Simulation summary

Compound & Space group & System & Method & Remark & Result & experiment \\
\hline
Pa2GeO6 & P-1 & - & DFT (r2SCAN) & - & degree of elongation of the equilibrium particle shape 1.23; flatness of the crystal's equilibrium form 11.51; surface area fraction of the dominant form on the equilibrium crystal shape 86 % & - \\
Sr3Ag2Ga9 & Immm & - & DFT (r2SCAN) & - & calculated electronic band gap 0.0 eV & - \\
Ir3CdSn4 & Pmn21 & - & DFT-LDA & - & volume 20 A^3/atom & - \\
CaCu2SiSe4 & I-42m & - & r2SCAN+rVV10 & - & shear modulus G 11 GPa; E 31 GPa & - \\
Zr3Ni & Cmcm & elements: metals & DFT (r2SCAN) & - & ΔE for the lowest-energy site swap of two unlike atoms 1.51 eV & - \\
AuInS2 & R-3m & - & DFT (r2SCAN) & - & shear modulus G 16 GPa; E 44 GPa & - \\
Ag2CdSnSe2S2 & Pc & - & r2SCAN+rVV10 & - & shear modulus G 12 GPa; E 33 GPa & - \\
L10 NiPt & P4/mmm & point defect H_i & DFT (r2SCAN) & - & interstitial hydrogen binding energy -0.34 eV; ΔV_rel(H_i) 5.4 Å³; M_tot(host cell + one H atom) − M_tot(host cell) -0.25 μB; decrease in total magnetic moment on adding one H atom 0.25 μB & - \\
ZnIn2SiP4 & I-4 & (110) surface & r2SCAN+rVV10 & may be polar & surface energy γ 1.0 J m⁻² & - \\
Ni6RuZn & I41/amd & (001) surface & DFT (r2SCAN) & - & surface energy γ 2.4 J m⁻² & - \\
TiWC2 & R3m & - & DFT (r2SCAN) & - & volume 10 A^3/atom & - \\
Zr2O3I2 & C2/m & (001) surface & DFT (r2SCAN) & - & ionisation energy 5.6 eV & - \\
ZrTiC2 & R-3m & - & a learned potential, on slabs that it relaxed and DFT didn't & - & area-weighted surface energy of the Wulff shape (MLIP-relaxed slabs, no DFT relaxation) 2.02 J m⁻²; area fraction of the dominant facet family in the Wulff shape (MLIP-relaxed slabs, no DFT relaxation) 100 %; equilibrium crystal shape (ECS) flatness (slabs relaxed by ML potential, not DFT) 1.01; elongation of the equilibrium crystal shape from slabs relaxed with a machine-learned potential rather than DFT 1; ECS sphericity from MLFF-relaxed slabs without DFT relaxation 0.81 & - \\
Cu3O4 & C2/m & - & r2SCAN+U & - & theoretical density 5.82 g/cm³; E_hull (compound itself excluded from the hull) 131 meV atom⁻¹; N(E_F) 0.16 per eV per atom & - \\
SrO2 & I4/mmm & compare: structure & DFT-LDA & - & V_LDA 13.01 A^3/atom; LDA formation energy -2.256 eV per atom & volume 13.76 Å³/atom (diffraction), formation enthalpy -156.4 kcal/mol (single crystal, 298 K) \\
Cs2Ni3Ge5 & R-3m & - & r2SCAN+rVV10 & - & volume 23 A^3/atom & - \\
Fe4GaAl3 & Cmmm & - & DFT (r2SCAN) & - & theoretical density 6.00 g/cm³; E_hull (compound itself excluded from the hull) 53 meV atom⁻¹; cohesive energy per atom 4.20 eV per atom; N(E_F) 0.40 per eV per atom & - \\
Li2Pd3Be2 & I4/mmm & (001) surface & DFT (r2SCAN) & - & surface energy γ 0.3 J m⁻² & - \\
FeSi5O12 & P2 & - & r2SCAN+U & - & calculated electronic band gap 0.6 eV & - \\
KZr18C9Br18 & P-3m1 & - & DFT (r2SCAN) & - & shear modulus G 16 GPa; E 39 GPa & - \\
Sr2Pd6Si & R-3m & (20-25) surface & DFT (r2SCAN) & - & surface energy γ 1.2 J m⁻² & - \\
RuOsSi2 & Fm-3m & - & DFT (r2SCAN) & - & ΔE_f -0.5 eV per atom & - \\
Pt2BiSb & Pbcm & - & r2SCAN+rVV10 & - & ΔE_f -0.4 eV per atom & - \\
MnVO3-I & - & - & r2SCAN+U & - & net magnetic moment μ 0.0 Bohr magnetons per atom & - \\